DFT results

Li₃LaP₂ (P3̄m1), start: HSE06 / GW (G₀W₀@HSE06) / calculated band gap 1.2 eV
Rb₃BeCl₅ (Fm3̄m) / HSE06 hybrid DFT / calculated band gap 5.9 eV
K₅Ag₂Se₂Cl₃ (R3̄m) / rev-vdW-DF2 / calculated band gap 0.5 eV
CsCl-type rubidium bromide (Pm3̄m) / DD-RSH-CAM with spin-orbit coupling / calculated band gap 7.2 eV; vs observed: RbBr (rocksalt, Fm-3m): band gap = 7.4 eV
Ba₃V₂S₈ (R3̄m), spin polarisation off / GGA-PBE / calculated band gap 1.1 eV
tricesium arsenide (Cmcm) / r2SCAN meta-GGA / calculated band gap 1.0 eV
CsMg₂F₅ (Imma) / HSE06 hybrid DFT / calculated band gap 7.0 eV
SrCuCrF7 (C2/c) / HSE06 hybrid DFT / calculated band gap 4.2 eV
LiCoSe₂ (P3̄m1) / HSE06 hybrid DFT / calculated band gap 1.1 eV
CsCuSe₄ (P2₁) / DD-r2SCANH with spin-orbit coupling / calculated band gap 2.2 eV
CsK₄Br₅ (Pmma) / r2SCAN meta-GGA / calculated band gap 4.3 eV
Ti₂Be₁₇ (R3̄m) / r2SCAN meta-GGA / calculated band gap 0.0 eV
CaLa₂Te₄ (I4̄2d) / HSE06 hybrid DFT / calculated band gap 1.8 eV
K₂AgVS₄ (Fddd) / HSE06 hybrid DFT / calculated band gap 1.9 eV
barium zirconium selenide (Fddd) / HSE06 hybrid DFT / calculated band gap 2.2 eV
TlY₅Se₈ (I4̄) / r2SCAN+rVV10 / calculated band gap 1.7 eV
K₂HgS₂ (I4/mmm) / HSE06 hybrid DFT / calculated band gap 3.0 eV
hollandite titanium(IV) oxide (I4/m) / HSE06 hybrid DFT / calculated band gap 4.2 eV; vs observed: TiO2 (anatase, I41/amd): band gap = 3.21 eV (powder, UV-vis diffuse reflectance)
CuScS2 (P3m1) / HSE06 with spin-orbit coupling / calculated band gap 1.9 eV; vs observed: band gap = 1.8 eV (optical absorption)
Rb₂TlLu₂F₉ (P3̄m1) / HSE06 hybrid DFT / calculated band gap 5.3 eV
Rb2PtH2 (I4/mmm) / HSE06 hybrid DFT / calculated band gap 2.0 eV
Lu3RhO6 (R-3) / HSE06 hybrid DFT / calculated band gap 3.9 eV
AgTaO3 (R-3c) / HSE06 hybrid DFT / calculated band gap 3.5 eV
KNaO (P4̄3m) / HSE06 hybrid DFT / calculated band gap 3.4 eV
BaCaMn₂O₆ (P6̄2c) / r2SCAN meta-GGA / calculated band gap 2.5 eV
KV3Sb5 (P6/mmm) / r2SCAN+rVV10 / calculated band gap 0.0 eV; vs observed: band gap = 0 eV (a metal, no gap)
CaFeSi (P4/nmm) / GGA-PBE / calculated band gap 0.0 eV
Th₂(Te₂O₆)(SO₄)₂ (P2₁/c) / HSE06 hybrid DFT / calculated band gap 5.5 eV
Li₂MgF₄ (P4₁22) / r2SCAN0 / calculated band gap 11.6 eV
U2MnSi3 (Pmm2) / r2SCAN meta-GGA / calculated band gap 0.0 eV
IrCu (P6̄m2) / r2SCAN meta-GGA / calculated band gap 0.0 eV
La5Bi3Br (P63/mcm) / r2SCAN meta-GGA / calculated band gap 0.0 eV